* ordered AlP0.4As0.6 [R3m]: DFT (PBEsol) hole eff. mass (directional harmonic avg.) 0.271 m₀
* zinc-blende aluminum monophosphide [F-43m], uniaxial strain ε = +0.75% along [001]: DFT-LDA (remark: without LO-TO splitting) highest optical phonon frequency at Γ 439 cm-1 [experiment: unstrained AlP (sphalerite, F-43m): zone-centre TO phonon = 439 cm⁻¹ (298 K)]
* NbSiC2 [R3m], +1.8% shear, axes [11-20] and [1-100]: DFT (PBE) average nearest-neighbor distance ⟨dNN⟩ 1.962 angstrom, d_min(C–first shell) 1.920 angstrom, longest C bond length in the first coordination shell 2.060 angstrom
* RuCoAl2 [I4/mmm], +2% uniaxial strain along [100]: MACE-MPA-0 (machine-learned potential) atomic volume 12.8 Å3/atom
* In2PSb [R3m], at 2 GPa: optB88-vdW (remark: doubtful) density of states within about 0.2 eV of the Fermi energy 0.060 states/eV per atom
* ordered Mg0.5Zn0.5O [R-3m], uniaxial strain ε = +1% along [0001]: DFT (PBEsol) lowest optical phonon frequency at Γ (imaginary shown as negative) 103.4 cm-1, ε∞ (isotropic average) 4.122, n∞ (orientational average) 2.030, extraordinary minus ordinary refractive index -0.033
* WSeTe [P6_3mc]: HSE06@PBE calculated band gap 1.06 eV
* potassium metaarsenite [R-3m]: r2SCAN meta-GGA ΔEf -1.04 eV per atom
* Bi3Sb5 [R3m]: DFT (PBEsol) arithmetic mean of the Voigt and Reuss shear moduli 26.03 GPa, E_Hill 65.26 GPa, single-crystal elastic constant C11 93.56 GPa, single-crystal elastic constant C12 29.23 GPa, single-crystal elastic constant C13 28.55 GPa, single-crystal elastic constant C33 52.90 GPa
* tetragonal LaOCl [P4/nmm], +3% biaxial strain in the (001) plane: CHGNet 0.3.0+D3(BJ) (machine-learned potential) strain energy 7.908 meV/atom, mean biaxial stress (tension positive) 2.157 GPa
* TiNbMo2 [Imm2]: DFT (PBEsol) ΔEf -0.13 eV per atom
* TiMo2SnS8 [C2/m], +1.5% uniaxial strain along [100]: GFN1-xTB (tight binding) (remark: doubtful: it relaxed to a cell whose proportions differ from the given one's by over 8%) density of states within about 0.4 eV of the Fermi energy 0.686 states/eV per atom, strain energy 0.932 meV/atom, σ (uniaxial, tension positive) 0.751 GPa
* BaSrZrSnO6 [F-43m]: r2SCAN meta-GGA cell length a 8.277 angstrom, mass per unit volume 6.218 g cm⁻³, average nearest-neighbor distance ⟨dNN⟩ 2.233 angstrom
* Ca2Mg3Si [R-3m]: PET-OMAD-S (machine-learned potential) single-crystal elastic constant C44 22.02 GPa
* Al2ScP3 [P-6m2]: MACE-MPA-0 (machine-learned potential) atomic volume 16.9 Å3/atom
* AlB7N8 [Imm2], 6 GPa: MACE-MPA-0+D3(BJ) (machine-learned potential) atomic volume 8.6 Å3/atom
* ordered Mo0.5W0.5Se2 [P-6m2]: rVV10 bulk elastic modulus 51 GPa
* rock-salt hafnium(III) nitride, 3 GPa: MACE-MPA-0 (machine-learned potential) atomic volume 11.5 Å3/atom [experiment: HfN (Fm-3m) at ambient pressure: volume = 11.53 Å³/atom (diffraction)]
* elemental tantalum [Im-3m]: r2SCAN meta-GGA density of states within about 0.2 eV of the Fermi energy 1.307 states/eV per atom, average Fermi velocity 5.958 10⁵ m/s
* Ga2InN3 [I-4m2]: PBE+D3(BJ) CBM effective mass 0.07 m₀
* CuLi2AgS2 [P-6m2]: SevenNet-0 (machine-learned potential) ΔEf -0.56 eV per atom
* GaInFeO4 [R3m]: DFT (PBE) (remark: not the ground state) atomic volume 12.3 Å3/atom
* GaBaAgF6 [P312]: DFT (PBE) bulk elastic modulus 50 GPa
* trinickel carbide [Pnma]: DFT-LDA density of states within about 0.4 eV of the Fermi energy 0.680 states/eV per atom